Q: What does PBE+D3(BJ) give for monoclinic MgSn$_{3}$Zn$_{2}$O$_{6}$ (space group Pm) (ε$_{biax}$ = -1% in the (001) plane)?
A: The volume per atom is 15.4 Å³/atom.

When InP (F-43m) is measured, the volume is 25.03 Å³/atom (diffraction).
Task: estimate the LAK result for zinc-blende indium(III) phosphide.
Answer: volume per atom 26.7 Å³/atom

Task: estimate the PET-OMAD-S (machine-learned potential) result for trigonal Ga$_{3}$AlN$_{3}$As (space group P3m1).
Answer: volume per atom 13.6 Å³/atom

Task: estimate the MACE-MPA-0 (machine-learned potential) result for rhombohedral GaInN$_{2}$ (space group R$\bar{3}$m).
Answer: volume per atom 11.3 Å³/atom

Q: What does PET-MAD-S 1.6 (machine-learned potential) give for rhombohedral AuGaPAs (space group R3m)?
A: The volume per atom is 22.0 Å³/atom.

Task: estimate the PBE+D3(BJ) result for orthorhombic W$_{2}$MoVS$_{8}$ (space group Pmm2) (ε$_{biax}$ = -2% in the (010) plane).
Answer: volume per atom 16.5 Å³/atom

Task: estimate the PET-OMat-S (machine-learned potential) result for monoclinic Pt$_{2}$S$_{2}$SeTe (space group Cm) (uniaxial [100] strain of -3%) (remark: doubtful: it relaxed to a cell whose proportions differ from the given one's by over 8%).
Answer: volume per atom 21.3 Å³/atom

Q: What does DFT-PBEsol give for rhombohedral Ca$_{2}$Hg$_{3}$Ge (space group R$\bar{3}$m) (uniaxial [11$\bar{2}$0] strain of +2%)?
A: The volume per atom is 22.7 Å³/atom.

Task: estimate the GFN1-xTB (tight binding) result for Ge4Si3 (space group R3m) (-3.6% biaxial strain in the (0001) plane).
Answer: volume per atom 22.2 Å³/atom

In the lab, unstrained LaCu2Sn2 (P4/nmm) shows a volume of 20.94 Å³/atom (diffraction).
Q: What does DFT-r2SCAN give for tetragonal LaCu$_{2}$Sn$_{2}$ (space group P4/nmm) (uniaxial [001] strain of +3%)?
A: The volume per atom is 21.7 Å³/atom.

Task: estimate the DFT-PBE result for tetragonal Ni$_{2}$PCl (space group P$\bar{4}$m2) (ε$_{biax}$ = +1% in the (001) plane).
Answer: volume per atom 16.1 Å³/atom

Q: What does PET-MAD-S 1.6 (machine-learned potential) give for tetragonal Sr$_{2}$Zr$_{2}$O$_{5}$Te (space group I422) (P = 2 GPa)?
A: The volume per atom is 16.6 Å³/atom.

In experiments on unstrained Fe5B2P (I4/mcm), the volume is 9.70 Å³/atom (diffraction).
Q: What does DFT-PBEsol give for tetragonal Fe$_{5}$B$_{2}$P (space group I4/mcm) (ε$_{biax}$ = +3% in the (001) plane)?
A: The volume per atom is 9.5 Å³/atom.

Q: What does DFT-PBEsol give for trigonal Sr$_{3}$ZrTi$_{2}$O$_{9}$ (space group P$\bar{3}$m1)?
A: The volume per atom is 12.5 Å³/atom.

Task: estimate the DFT-PBEsol result for Mg2BiSb3O12 (space group Cmm2).
Answer: volume per atom 11.7 Å³/atom

Task: estimate the PET-OMAD-S (machine-learned potential) result for HfNb3Si4 (space group Pmmn).
Answer: volume per atom 16.0 Å³/atom